stillwellite-type BaBPO5: calculated and measured properties

### Lattice constant a
| source | value | notes |
|---|---|---|
| r2SCAN | 7.125 Å | calculated |
| measured | 7.114 Å | diffraction |

### Volume
| source | value | notes |
|---|---|---|
| PBE0 | 12.88 Å³/atom | calculated |
| MACE-MPA-0 (machine-learned potential) | 13.36 Å³/atom | calculated |
| r2SCAN | 12.85 Å³/atom | calculated |
| HSE06 | 12.89 Å³/atom | calculated |
| r2SCAN+rVV10 | 12.68 Å³/atom | calculated |
| r2SCAN0 | 12.68 Å³/atom | calculated |
| mBEEF | 13.01 Å³/atom | calculated |
| LDA | 12.29 Å³/atom | calculated |
| PBEsol | 12.83 Å³/atom | calculated |
| measured | 12.77 Å³/atom | diffraction |

### Lattice constant c
| source | value | notes |
|---|---|---|
| r2SCAN | 6.999 Å | calculated |
| measured | 6.989 Å | diffraction |